Simulation summary

chalcopyrite LiGaTe2 [I-42d] by PET-MAD-S 1.6+D3(BJ) (machine-learned potential) => mean atomic volume 29.2 Å3/atom
Hf2GeSiO8 [C2/m] by vdW-DF-C09 => mean atomic volume 10.7 Å3/atom
wurtzite GaN [P63mc], +3.6% biaxial strain in the (0001) plane by PBE => mean atomic volume 12.4 Å3/atom [lab value: unstrained GaN (P63mc): volume = 11.52 Å³/atom (diffraction)]
hafnium vanadium silicide (HfV3Si4) [Pm] by PET-OMAD-S (machine-learned potential) => mean atomic volume 13.9 Å3/atom
HfO8Si2Zr [I-4m2], P = 5 GPa by PET-MAD-S 1.6 (machine-learned potential) => mean atomic volume 10.6 Å3/atom
strontium zirconium titanium oxide (Sr2ZrTiO6) [Pmm2] by rigid-ion Morse (force field) (remark: doubtful) => mean atomic volume 13.2 Å3/atom
Pb2HfNbO6 [P4/mmm], +1.5% biaxial strain in the (100) plane by CHGNet 0.3.0 (machine-learned potential) => mean atomic volume 14.4 Å3/atom
copper bismuth telluride (CuBiTe2) [R3m], P = 2 GPa by PBE => mean atomic volume 31.8 Å3/atom
calcium indium arsenide (CaInAs) [P63/mmc] by PBE => mean atomic volume 26.4 Å3/atom
Co-Pt compound CoPt [P63/mmc] by r²SCAN => mean atomic volume 13.4 Å3/atom [lab value: CoPt (P4/mmm): volume = 13.34 Å³/atom (diffraction)]
GeSi [P-3m1], -4.5% strain applied along the [0001] axis by PBEsol => mean atomic volume 20.8 Å3/atom
LiZnAuSn [F-43m], at 4.5 GPa by PBEsol => mean atomic volume 16.3 Å3/atom
omega-phase titanium by PBE => mean atomic volume 17.2 Å3/atom [lab value: Ti (P63/mmc): volume = 17.66 Å³/atom (diffraction)]
titanium carbide (Ti4C3) [R-3m] by PBE => mean atomic volume 12.7 Å3/atom
CN3Nb4 [P-3m1], +1.5% strain applied along the [0001] axis by PBEsol => mean atomic volume 10.8 Å3/atom
calcium silver oxide (CaAgO2) [Cmme], +2.4% strain applied along the [001] axis by MACE-MPA-0 (machine-learned potential) => mean atomic volume 14.0 Å3/atom